DFT results

ZrRh$_6$Ge$_4$ (zirconium rhodium germanide) (space group P$\bar{6}$m2), neutral Rh-on-Ge antisite (9-fold site), simulation box of 33 atoms
functional: PBEsol
density of states within about 0.4 eV of the Fermi level: 0.667 states/eV per atom

CrTiWN$_3$ (chromium titanium tungsten nitride) (space group P3m1), neutral interstitial O, simulation box of 24 atoms
functional: vdW-DF2
remark: doubtful
density of states within about 0.4 eV of the Fermi level: 0.463 states/eV per atom
spin polarisation near the Fermi level: 5.47 %
net spin moment of the cell: 0.939 μB
largest spin moment on one atom: 1.770 μB

MgZrZn2 (space group P4/mmm)
functional: PBEsol
formation energy: -0.20 eV/atom

Zr$_3$TiS$_8$ (zirconium titanium sulfide), neutral missing Zr atom in a sheet, 36-atom supercell, referenced to the pure elements
functional: MS0
remark: doubtful: it includes the strain energy of another functional's geometry
formation energy: 6.61 eV

Ca$_4$SnP (calcium tin phosphide) (space group P4/mmm), (101) face, film thickness 16.4 Å
functional: LDA
work function: 2.06 eV

Sn$_3$Ge$_8$Si (space group P3m1), As on the Si site, 1 out of 4
functional: HSE12
remark: doubtful
net spin moment of the cell: 0.000 μB
largest spin moment on one atom: 0.000 μB

TaWSi (tantalum tungsten silicide) (space group Ima2), (010) face, film thickness 12.0 Å
functional: vdW-DF-cx
remark: doubtful: it includes the strain energy of another functional's geometry
surface energy: 3.47 J/m2

α-CTa2 (space group P-3m1)
functional: rev-vdW-DF2
density of states within about 0.2 eV of the Fermi level: 0.238 states/eV per atom
mean Fermi velocity: 4.612 10⁵ m/s

Sc7CoCl12 (space group R-3), neutral Cl interstitial, 40-atom cell, from the pure elements
functional: GAM
remark: doubtful: it includes the strain energy of another functional's geometry
formation energy: -0.61 eV

La$_4$Te$_7$ (lanthanum telluride) (space group Cmm2)
functional: r2SCAN
density of states within about 0.4 eV of the Fermi level: 0.148 states/eV per atom

W$_2$N$_3$ (tungsten nitride) (space group Cm), Mn on the W site (site 1 of 3), 1 out of 12
functional: HSE12s
density of states within about 0.4 eV of the Fermi level: 0.145 states/eV per atom

UReB$_4$ (uranium rhenium boride) (space group Cmmm), Nb on the U site, 1 out of 4
functional: r2SCAN
lattice constant a: 7.264 Å
lattice constant b: 9.300 Å
lattice constant c: 3.538 Å
mean distance from the doped site to its 18 nearest neighbours: 2.752 Å
change in volume per atom: -2.127 %

intermetallic Ta$_3$Mo$_2$(110) slab (space group I4/mmm), film thickness 4.5 Å
functional: N12
remark: doubtful: it includes the strain energy of another functional's geometry
surface energy: 2.93 J/m2

Ca$_5$Ir$_3$O$_{12}$ (calcium iridium oxide) (space group P$\bar{6}$2m), Sr on the Ca site (6-fold site), 1 out of 10
functional: PBEsol
substitution energy: 0.30 eV

Co2MgSi (space group Immm)
functional: HSE06
volume: 11.1 Å³/atom

MoTe2 (space group P-6m2), sheet, 1 layer
functional: HSE06
theoretical band gap: 1.48 eV
experimental value: MoTe2 (P63/mmc): optical gap 1.07 eV (film, 2 layers, room-temperature photoluminescence)

Sc$_4$SnC$_2$Sb (space group P$\bar{6}$m2), neutral missing Sb atom, simulation box of 32 atoms
functional: SOGGA11
density of states within about 0.4 eV of the Fermi level: 0.383 states/eV per atom

Ba$_3$SrIn$_4$P$_4$ (barium strontium indium phosphide) (space group I4mm)
functional: PBEsol
bulk modulus: 36 GPa

Ta6C5N (space group Amm2)
functional: vdW-DF-C09
density of states within about 0.4 eV of the Fermi level: 0.486 states/eV per atom

intermetallic Ni$_4$In$_2$SnBi$_5$ (space group P$\bar{4}$2m)
functional: BEEF-vdW
remark: doubtful: it includes the strain energy of another functional's geometry
energy of mixing from Ni2InSn3 and Ni2InBi3 in the P42/mcm structure: 15.99 meV/atom

In$_2$TeSe (space group P6$_3$mc), isolated sheet, 2 layers thick
functional: r2SCAN
remark: doubtful
ionization potential: 5.86 eV

Sr2CoWO6 (space group I4/m), (100) face, 8.3 Å film
functional: PBEsol
remark: not the ground state
magnetic moment: 0.30 μB/atom

Hf$_2$Ta$_3$VC$_6$ (hafnium tantalum vanadium carbide) (space group C2/m), (100) face, film thickness 14.1 Å
functional: HSE12s
remark: doubtful: it includes the strain energy of another functional's geometry
surface energy: 3.77 J/m2

Zr$_{10}$Ta$_2$AsN$_{11}$ (space group P1)
functional: r2SCAN
density of states within about 0.4 eV of the Fermi level: 0.324 states/eV per atom